Computed values

Compound	Symmetry	Case	Method	Remark	Valence band maximum below the vacuum level [eV]	experimental value
orthorhombic Cd3SSe2	Imm2, no. 44	(010) surface, 12.7 Å slab	DFT-PBE	-	5.81	-
chromium(III) bromide (CrBr3)	-	ultrathin sheet	DFT-HSE06	-	7.62	-
Mo3WS4Te4	-	sheet	PBE0@PBE	doubtful	6.38	-
wurtzite aluminium nitride	-	(10-10) surface, 8.1 Å slab	DFT-PBEsol	-	5.71	AlN (P63mc): ionisation energy 9.5 eV (air-exposed epitaxial film, unchanged after sputter and anneal, synchrotron ARUPS)
scheelite lanthanum orthoniobate	-	(001) surface, 5.9 Å slab	DFT-PBE	-	6.82	-
ZrSSe	-	ultrathin sheet	DFT-PBEsol	-	5.83	-
rhombohedral Li4CaMgSi2	R3m, no. 160	(11-20) surface, 4.5 Å slab	r2SCAN+D4	-	2.97	-
rhombohedral Zr2Rh2BiSb	R3m, no. 160	(11-20) surface, 9.0 Å slab	HSE06@PBE	-	4.05	-
Bi4Sb2Te3S6	-	ultrathin sheet	DFT-r2SCAN	-	5.67	-
3R-molybdenum(IV) sulfide	R3m, no. 160	ultrathin sheet, 2-layer	DFT-HSE06	doubtful: the step to a band edge, which was taken from another method's bands, may not hold here	5.83	MoS2 (2H monolayer, P63/mmc): ionisation energy 6.02 eV (monolayer, UPS)
trigonal Ge3Si	P3m1, no. 156	(11-20) surface, 11.9 Å film with H-terminated surfaces	LAK	-	4.62	-
InTe	-	sheet	DFT-PBEsol	-	5.48	-
monoclinic Ga6P3Sb2As	C2, no. 5	(100) surface, 6.1 Å slab	DFT-PBE	-	5.11	-
monoclinic In2TeSe	Cm, no. 8	ultrathin sheet, 2-layer	r2SCAN+D3(BJ)	doubtful	5.44	-
orthorhombic YScInN3	Imm2, no. 44	(100) surface, 10.0 Å slab	PBE0	-	4.60	-
trigonal Si2GeSn	P3m1, no. 156	(11-20) surface, 8.1 Å film with H-terminated surfaces	DFT-PBEsol	-	4.72	-
orthorhombic Li2TaNbO6	Amm2, no. 38	(010) surface, 9.8 Å slab	DFT-PBEsol	-	7.60	-
In2Sb2Te5Se	-	ultrathin sheet	DFT-PBEsol	doubtful	4.85	-
HfSnZr2O8	-	ultrathin sheet	DFT-HSE06	-	9.10	-
monoclinic Sn2SiGe3	Cm, no. 8	(010) surface, 6.3 Å film with H-terminated surfaces	DFT-PBEsol	-	4.68	-
AlBN2	-	ultrathin sheet	DFT-HSE06	-	6.13	-
Bi3SbS6	-	neutral S vacancy (site 3 of 6) in a sheet, supercell of 30 atoms	r2SCAN+D4	-	5.34	-
alpha-cristobalite silicon dioxide	-	(100) surface, 10.1 Å slab	DFT-PBEsol	-	7.08	SiO2 (amorphous): ionisation energy 9.4 eV
GeSb2Se2Te2	-	sheet	LAK	doubtful	6.05	-
trigonal lanthanum yttriate (LaYO3)	P3m1, no. 156	(11-20) surface, 7.6 Å slab	DFT-PBE	-	4.16	-
orthorhombic SnGeO4	Cmmm, no. 65	(010) surface, 13.1 Å slab	PBE+D3(BJ)	-	7.41	-
MgMnZn2Cl8	-	ultrathin sheet	DFT-HSE06	-	7.97	-
tetragonal InGa2As3	I-4m2, no. 119	(100) surface, 6.2 Å slab	rVV10	-	4.94	-
trigonal GaAlN2	P3m1, no. 156	(11-20) surface, 6.3 Å slab	DFT-PBEsol	-	5.91	-
rocksalt strontium sulphide	-	(110) surface, 12.7 Å slab	HSE06@PBE	-	4.83	-
marcasite-type FeSe2	Pnnm	(010) surface, 14.5 Å film	HSEsol	doubtful	5.45	-
InSb3Te6	-	sheet	DFT-r2SCAN	doubtful	4.95	-